First-principles data

crystal  space group  system  functional  remark  largest spin moment on one atom [μB]  experiment
M-GdTaO4  -  -  r²SCAN  -  6.931  -
PuOI  P4/nmm  -  rev-vdW-DF2  -  4.996  -
K2AgSb  Cmcm  Se atom occupying a Sb lattice site (Se_Sb), 12.5% Se doping  TASK  -  0.056  -
Mn2CoAl  F-43m  -  BEEF-vdW  doubtful: the moment doesn't fit the electron count, so bands are partly filled on this k-mesh  3.176  -
CuMoO4-III  P-1  (001) surface, 5.8 Å film  HSE  not the ground state; doubtful: two programs disagree under PBEsol  0.787  -
NaCrSi2O6 pyroxene  -  -  GGA-PBEsol  -  2.487  ordered moment = 2.3 μB (for Cr)
InGa5Al2As8  R3m  neutral vacancy on the As sublattice (V_As) (site 5 of 8), supercell of 48 atoms  r²SCAN  -  0.148  -
TiVO4(0 0 1)  Pmma  film 9.4 angstroms in thickness  HISS  -  0.866  -